Computed values

At the HSE06@PBE level, CdGa₂Se₄ in I-4 (keeping the CdGa₂S₄ lattice) shows a computed E_g of 2.45 eV. Measurements on unstrained CdGa2Se4 (defect chalcopyrite, I-4) find a band gap of 2.43 eV (298 K). According to DFT-PBE, Hf₂Ti₃B₂C₃ in Cm (biaxially strained by -1% in the (010) plane) has a DOS within ~0.2 eV of E_F of 0.302 states/eV per atom, an E(ε) − E(0) of 4.243 meV/atom and an average in-plane stress (tensile positive) of -5.356 GPa. At the DFT-PBEsol level, HfSi₅N₈ in I-4 shows an effective mass of electrons of 0.82 m_0. At the DFT-PBEsol level, Pt₄CoAl₃ in P3m1 shows a net spin moment of 0.14 Bohr magnetons per atom. According to PET-OMat-S (machine-learned potential), MnFe2Pd4Ni5 in P4mm (-3.6% biaxial strain in the (110) plane) has an atomic volume of 12.2 Å^3/atom. At the PBE+D3(BJ) level, Mo₂V₂S₇Te in P3m1 (biaxially strained by +2% in the (0001) plane) shows a DOS within ~0.4 eV of E_F of 0.350 states/eV per atom, a spin polarization near the Fermi level of -27.20 %, a maximum local spin moment of 0.765 Bohr magnetons, an E(ε) − E(0) of 9.514 meV/atom and an average in-plane stress (tensile positive) of 4.361 GPa. At the DFT-PBE level, TiVO₄ in Cmmm shows an atomic volume of 10.4 Å^3/atom. According to GW (G0W0@PBE), MoSSe in P6₃mc (biaxially strained by +0.8% in the (0001) plane) (remark: doubtful) has a computed lowest direct band-gap energy E_dir of 1.929 eV. According to DFT-PBE, Li₂Ag in R3m has an atomic volume of 17.6 Å^3/atom. At the PBEsol+D3 level, Sn₄S₅Se₃ in Cm (remark: doubtful: it includes the strain energy of another functional's geometry) shows an E_form of -0.47 eV per atom. At the DFT (LDA) level, high-pressure δ-V₂O₅ shows a computed E_g of 1.26 eV. Measurements on V2O5 (Pmmn) find an optical gap of 2.31 eV (powder, diffuse reflectance). At the DFT-PBEsol level, BaSrZr2O6 in P-6m2 shows an effective mass of electrons of 0.90 m_0. At the DFT (LDA) level, wurtzite BeS in P63mc (remark: doubtful: it includes the strain energy of another functional's geometry) shows a ΔE relative to the ZB phase of 1.43 meV/atom. At the DFT-PBE level, TiVO3 in R3c (-1% biaxial strain in the (10-10) plane) shows a net spin moment of 0.00 Bohr magnetons per atom. According to PBEsol+D3(BJ), β-InSe in P63/mmc (+1.5% biaxial strain in the (0001) plane) has an atomic volume of 28.7 Å^3/atom. According to PBE+D3(BJ), BiTaS₄ in P2/m has a ρ of 6.352 g/cc, a mean nearest-neighbor separation of 2.506 Å, a unit-cell parameter a of 5.585 Å, a b of 3.618 Å, a cell parameter along the c axis of 6.709 Å and a conventional unit cell angle β of 92.44 degrees. At the DFT-PBE level, Ca₂ZrHfO₆ in P4mm (remark: without LO-TO splitting) shows a highest optical phonon frequency at Γ of 808 cm-1. At the PET-OMat-S (machine-learned potential) level, Fe₃Pt₄Ni₅ in Amm2 (under biaxial strain of +4.5% in the (010) plane, other dimensions fixed) shows an E(ε) − E(0) of 66.00 meV/atom and an average in-plane stress (tensile positive) of 16.74 GPa. At the DFT-PBEsol level, YSc₂InN₄ in P2/m (remark: without LO-TO splitting) shows a highest optical phonon frequency at Γ of 610 cm-1. At the DFT-PBE level, marcasite RuP₂ shows an atomic volume of 14.7 Å^3/atom. In the lab, it shows a volume of 14.42 Å³/atom (diffraction). According to DFT-PBE, AuInAl in F-43m has a ρ of 8.696 g/cc, a mean nearest-neighbor separation of 2.759 Å, a unit-cell parameter a of 6.372 Å and an avg. NN distance at the In site (4 neighbors) of 2.759 Å. At the BLYP level, Au6InSn in P4/mmm shows an E_form of -0.02 eV per atom. According to DFT-r2SCAN, rock-salt LaSb in Fm-3m (biaxially strained by +1% in the (001) plane) (remark: without LO-TO splitting) has a highest optical phonon frequency at Γ of 121 cm-1. According to PBE+D3(BJ), PdS₂ in Pbca (under uniaxial strain of -1% in the [001] direction) (remark: doubtful: the k-mesh, or the interpolation on it, may be too coarse) has an E(ε) − E(0) of 0.156 meV/atom and a uniaxial stress (+ tensile, − compressive) of -0.286 GPa.